[r²SCAN] double perovskite Ba2ScTaO6 [Fm-3m]: magnetic moment = 0.00 μB per atom
[strained cells' stresses (r2SCAN)] Cu2In2TeS3 [#5]: longitudinal modulus, as AMSET was given it = 100 GPa
[r²SCAN] BaPt [#63]: formation energy = -0.84 eV per atom
[r2SCAN+rVV10] Sb8Te3 [#166]: transmittance of daylight through a film 10 nm thick = 8 %, plasmonic quality −ε1/ε2 at 633 nm = 0.24, reflectance at 633 nm = 72 %, contrast of the reflectance between polarisations at 633 nm = 0 points, mean ε2 of the transitions between bands from 800 to 2500 nm = 51.4, mean absorption of a small sphere in water from 700 to 1350 nm = 2.0 μm² per μm³
[r2SCAN+rVV10] Ag2HgSnTe4 [#121], (105) slab: surface energy = 0.40 J/m²
[HSE06] Ag2GaBO4 [#82]: theoretical least direct gap = 2.45 eV
[r²SCAN] NbCoSi [Pnma]: magnetic moment = 0.00 μB per atom
[r²SCAN] Fe3Ir8 [#12]: volume = 13.7 Å³ per atom
[r²SCAN] SrCd2O3 [Immm]: density = 6.68 g/cm³, energy above competing phases = 79 meV/atom, cohesive energy = 3.83 eV/atom
[HSE06] BaNdAl3O7 [#35] (remark: 4f levels left out): theoretical band gap = 5.98 eV
[r²SCAN] Ag2HgGeTe4 [#82], (110) slab: surface energy = 0.30 J/m²
[r2SCAN+rVV10] KLiCdTe2 [#119]: theoretical band gap = 1.91 eV
[r²SCAN] η-AuSn4 [Ccce], (130) surface: surface energy = 0.45 J/m²
[r²SCAN] Tb2InGe2 [#127]: ratio of the second-greatest to the greatest of the three principal plasma energies = 0.86, share of sunlight that a flat surface absorbs = 45 %, transmittance of daylight through a film 10 nm thick = 21 %, plasmonic quality −ε1/ε2 at 555 nm = 0.00, reflectance at 555 nm = 51 %, contrast of the reflectance between polarisations at 555 nm = 4 points
[r2SCAN+rVV10] CaGa2O4 [#4], (001) slab: surface energy = 1.31 J/m²
[r²SCAN] SrNiIn4 [Cmcm], (010) surface, no spin: work function = 3.97 eV
[r²SCAN] RhAuBi2 [P-3m1]: density = 12.71 g/cm³, energy above competing phases = 54 meV/atom, cohesive energy = 3.47 eV/atom, states at Fermi level = 0.57 per eV per atom
[an optimally tuned hybrid (PBE-based)] AgZnGaS3 [#8]: tuned share of exact exchange at short range = 28.5 %, spread of the Wannier function that it's tuned on = 2.12 Å²
[a learned potential, harmonic, on a structure that the potential relaxed and DFT didn't] double perovskite Ba2MnWO6, element: Mn: lowest optical phonon at Γ (negative if imaginary) by a learned potential = 98 cm⁻¹, highest phonon at Γ without the LO shift by a learned potential = 820 cm⁻¹, lowest phonon among the waves that double the cell (negative if imaginary) by a learned potential = 79 cm⁻¹, most imaginary phonon (negative, or 0 if there is none) by a learned potential = 0 cm⁻¹, top of the phonon spectrum by a learned potential = 820 cm⁻¹, mean phonon frequency by a learned potential = 302 cm⁻¹; vs experimental value: highest zone-centre phonon 810 cm⁻¹ (powder, Raman)
[r²SCAN] Sc2InO [Cmcm], (010) surface: work function = 4.53 eV
[HSE06] BaGa2SiS6 [P1]: formation energy = -1.17 eV per atom
[HSE06] O3-NaCrO2 [#166]: highest vibration at Γ, without the longitudinal shift, in HSE06 = 581 cm⁻¹, scattering efficiency of the strongest Raman line above 50 cm⁻¹ in HSE06 = 55.6 10⁻⁹ per cm and steradian, scattering efficiency of all the Raman lines above 50 cm⁻¹, longitudinal ones aside, in HSE06 = 77.3 10⁻⁹ per cm and steradian, share of the strongest Raman line in the spectrum's area, in HSE06 = 72 %, frequency of the strongest Raman line in HSE06 = 581 cm⁻¹
[r²SCAN] TaMn2Pd9 [#123], (001) slab: surface energy = 1.60 J/m²
[r2SCAN+rVV10] K6PbSe4 [#186], (10-10) slab: ionization energy = 2.97 eV